{"formula": "orthorhombic GeHfO8SiSn", "sg": "Pmmm, #47", "xc": "DFT-HSE06", "computed VBM–CBM gap [eV]": 3.23}
{"formula": "orthorhombic AlInN5Sc3", "sg": "Imm2, #44", "xc": "optB88-vdW", "remark": "doubtful: it includes the strain energy of another functional's geometry", "formation energy from the elements [eV/atom]": -1.54}
{"formula": "AlB2-type HfB2", "sg": "P6/mmm", "xc": "DFT-r2SCAN", "electronic DOS in a window of about ±0.2 eV centered on the Fermi energy [states/eV per atom]": 0.093}
{"formula": "ZnSb2O4", "sg": "P42/mbc", "case": "neutral Li interstitial, 28-atom cell", "xc": "DFT-PBEsol", "remark": "doubtful: the cell isn't fully relaxed", "computed maximum bandgap in the neighbourhood of the Fermi energy [eV]": 2.301, "computed HOMO-LUMO gap [eV]": 0.000}
{"formula": "half-Heusler AuScSn", "xc": "DFT-PBEsol", "formation energy from the elements [eV/atom]": -0.83}
{"formula": "orthorhombic Cs2P2Si", "sg": "Ibam, #72", "xc": "DFT-PBEsol", "unit cell dimension a [angstrom]": 7.400, "lattice constant b [angstrom]": 14.09, "unit-cell parameter c [angstrom]": 6.159, "calculated density [g/cm^3]": 3.679, "mean NN distance [angstrom]": 2.752, "mean P–neighbor distance (2 nearest neighbors) [angstrom]": 2.285, "observed": "a = 7.462, b = 14.127, c = 6.196 Å (diffraction, on the paper's own axes)"}
{"formula": "rhombohedral CdHgSeTe (11-20) surface", "sg": "R3m, #160", "case": "film thickness 8.9 Å", "xc": "revTPSS", "remark": "doubtful: it includes the strain energy of another functional's geometry", "surface energy γ [J/m²]": 0.14}
{"formula": "TiS2", "sg": "I41/amd", "case": "neutral Ti vacancy, 24-atom cell", "xc": "rSCAN", "computed HOMO-LUMO gap [eV]": 0.000}